First-principles data

1. AlBNP in P3m1, -0.5% strain applied along the [1-100] axis: DFT (PBEsol) mean transverse strain ε_trans 0.083 %
2. Mo3Nb in P4/mmm: DFT (PBEsol) C13 153.5 GPa, C33 460.4 GPa, C44 90.66 GPa, intraband plasma frequency ωp (isotropic average) 7.748 eV, ħω_p,ab 7.769 eV, ħω_p,c 7.705 eV
3. NiIrRu2 in P3m1: DFT (PBEsol) room-temperature resistivity 9.5 μΩ-cm
4. ZnCa2P2 in I4/mmm: DFT (PBEsol) (remark: doubtful: the gap is so narrow that the bands may be inverted) electron band mass 0.46 m₀
5. AgNi2Ge in Fm-3m: DFT (PBEsol) volume 12.7 Å³/atom
6. zinc-blende ZnSe, +2% biaxial strain parallel to (110): PET-MAD-S 1.6 (machine-learned potential) volume 23.4 Å³/atom; vs experiment: unstrained ZnSe (F-43m): volume 22.76 Å³/atom (diffraction)
7. hcp elemental magnesium, external pressure of 0.5 GPa: DFT-LDA (remark: doubtful) DOS near EF (about ±0.2 eV) 0.352 states/eV per atom
8. zinc-blende beryllium selenide: DFT (PBEsol) volume 16.9 Å³/atom
9. MgZnO2 in R-3m, +1.5% biaxial strain in the (0001) plane: r²SCAN+D3(BJ) computed Eg (direct) 3.682 eV; vs experiment: MgZnO2 (alloy, P63mc): band gap 4.5 eV (film)
10. rhombohedral germanium(II) telluride, external pressure of 2 GPa: DFT (PBEsol) C33 74.66 GPa, C44 56.00 GPa, Poisson's ratio νH in the Hill approximation 0.207, longitudinal sound velocity vl (polycrystalline) 4.069 km s⁻¹, shear sound speed (polycrystalline) 2.474 km s⁻¹, Debye temperature from elastic constants 277.8 K; vs experiment: GeTe (R3m) at ambient pressure: longitudinal speed of sound 3437 m/s, transverse speed of sound 1.8 km/s (polycrystal, resonant ultrasound spectroscopy); GeTe (rhombohedral, R3m) at ambient pressure: Poisson's ratio 0.25 (ceramic, 300 K, derived from ultrasonic sound velocities), Debye temperature 215.3 K (ceramic, 300 K, from elastic constants, derived from ultrasonic sound velocities)
11. zinc-blende AlAs in F-43m: DFT (PBE) volume 23.5 Å³/atom; vs experiment: volume 22.67 Å³/atom (diffraction)
12. purple plague (gold dialuminide) in Fm-3m: PET-OMat-S (machine-learned potential) volume 18.5 Å³/atom; vs experiment: volume 18.00 Å³/atom (diffraction)
13. cubic BaF2 in Fm-3m, +3% uniaxial strain along [110], other dimensions held: DFT-LDA energy relative to the unstrained structure 4.721 meV atom⁻¹, uniaxial stress σ (positive in tension) 3.090 GPa
14. L12 InPt3, -0.5% biaxial strain parallel to (001): r2SCAN meta-GGA DOS near EF (about ±0.2 eV) 0.707 states/eV per atom, average vF 4.203 10⁵ m/s, intraband plasma frequency ωp (isotropic average) 5.046 eV, ħω_p,ab 5.101 eV, ħω_p,c 4.935 eV, orientationally averaged ρλ figure of merit 9.510 10⁻¹⁶ Ω m²
15. TaSiC2 in P3m1: r2SCAN meta-GGA C13 114.9 GPa, C33 401.4 GPa, C44 80.41 GPa, intraband plasma frequency ωp (isotropic average) 3.730 eV, ħω_p,ab 3.796 eV, ħω_p,c 3.596 eV
16. δ-TiCu in P4/mmm: DFT (PBE) ab-plane ρ × λ 4.801 10⁻¹⁶ Ω m², ρλ along the c-axis 7.379 10⁻¹⁶ Ω m²
17. Al2TiTa in P4/mmm, (2+2) SL: DFT (PBEsol) volume 16.1 Å³/atom
18. MgPdF6 in R-3: PET-OMAD-S (machine-learned potential) volume 12.3 Å³/atom; vs experiment: volume 12.06 Å³/atom (diffraction)
19. Nb2As3P in Cm: DFT (PBEsol) shear sound speed (polycrystalline) 3.749 km s⁻¹, Debye temperature from elastic constants 479.1 K
20. RbN3 in R-3m: HSE06@PBE computed Eg (direct) 5.410 eV
21. TiW3Al2C2 in P3m1: DFT (PBEsol) C33 345.4 GPa, C44 151.7 GPa, Poisson's ratio νH in the Hill approximation 0.246, longitudinal sound velocity vl (polycrystalline) 5.813 km s⁻¹, shear sound speed (polycrystalline) 3.376 km s⁻¹, Debye temperature from elastic constants 473.1 K
22. ThCr2Si2-type Ir2LaSi2: PET-OMAD-S (machine-learned potential) Hill-averaged shear modulus GH 103.0 GPa, E_VRH 252.6 GPa, C11 294.5 GPa, C12 124.8 GPa, C13 87.33 GPa, C33 221.9 GPa
23. delafossite CuInO2 in R-3m: PET-OMAD-S (machine-learned potential) Hill-averaged shear modulus GH 32.18 GPa, E_VRH 89.30 GPa, highest zone-center phonon frequency of the computed cell 651.1 cm⁻¹, Poisson's ratio νH in the Hill approximation 0.387, longitudinal sound velocity vl (polycrystalline) 5.232 km s⁻¹, shear sound speed (polycrystalline) 2.243 km s⁻¹
24. rock-salt HfC in Fm-3m, at 8 GPa: DFT (PBE) DOS near EF (about ±0.2 eV) 0.140 states/eV per atom
25. zinc-blende CdTe in F-43m: DFT (PBEsol) (remark: doubtful) orientation-averaged phonon thermal conductivity at 300 K 6.203 W/mK, average lattice thermal conductivity of the isotopically pure crystal at 300 K 6.354 W/mK; vs experiment: thermal conductivity 6.2 W/(m K)
26. rubidium hyperoxide (RbO2) in I4/mmm: r2SCAN meta-GGA DOS near EF (about ±0.2 eV) 1.859 states/eV per atom, average vF 1.061 10⁵ m/s, intraband plasma frequency ωp (isotropic average) 2.088 eV, ħω_p,ab 1.527 eV, ħω_p,c 2.902 eV, orientationally averaged ρλ figure of merit 13.51 10⁻¹⁶ Ω m²
27. B20 AlPt in P2_13, external pressure of 1.5 GPa: r2SCAN meta-GGA volume 14.4 Å³/atom
28. VWC2 in R3m: MACE-MPA-0 (machine-learned potential) softest optical mode frequency at q = 0 (negative if unstable) 85.97 cm⁻¹
29. nickeline (nickel monoarsenide): DFT (PBEsol) softest optical mode frequency at q = 0 (negative if unstable) 113.3 cm⁻¹
30. MgRh2O4 in Fd-3m, on the lattice of MgAl2O4: DFT (PBE) (remark: doubtful) directionally averaged hole effective mass (harmonic mean) 3.613 m₀
31. tetragonal lead(II) titanate in P4mm, (001) plane strained biaxially by +2%, remaining dimensions unchanged: vdW-DF2 computed Eg (direct) 2.362 eV
32. TiMoN2 in P-6m2: r2SCAN meta-GGA (remark: doubtful) room-temperature resistivity 42.5 μΩ-cm